Simulation summary

Sb2GaAs3 [I-4m2, #119] / LDA / D_calc 5.465 g/cm^3 / nearest-neighbor distance averaged over all atoms 2.584 Å / a 3.946 Å / c 21.00 Å / average Sb-site bond length (4 nearest neighbors) 2.751 Å
NbW2Mo [Pmmm, #47] / PBEsol (remark: without LO-TO splitting) / ω_max(Γ) 274 cm-1
Hf2TiVO8 [P2, #3], +1.2% uniaxial deformation along [010] / MACE-MPA-0 (machine-learned potential) / mean atomic volume 13.0 Å3/atom
ZrSiC2 [R3m] / PBEsol / heat of formation 0.03 eV/atom
WTiO4 [P21/c, #14], -1% uniaxial deformation along [100] / PBE / mean atomic volume 11.1 Å3/atom
LiLaIn6 [P4/mmm, #123], +3% uniaxial deformation along [110] / PBEsol / maximum distance from La to its first-shell neighbors 3.385 Å
TiRuP [P-62m, #189] / PBEsol / D_calc 7.415 g/cm^3 / nearest-neighbor distance averaged over all atoms 2.441 Å / a 6.204 Å / c 3.626 Å / average Ti-site bond length (11 nearest neighbors) 2.732 Å; vs experiment: a = 6.325 Å (powder X-ray diffraction)
ordered NiSi0.25Ge0.75 [Pmn21, #31], +3% strain along [001], no Poisson relaxation / LDA / calculated band gap 0.00 eV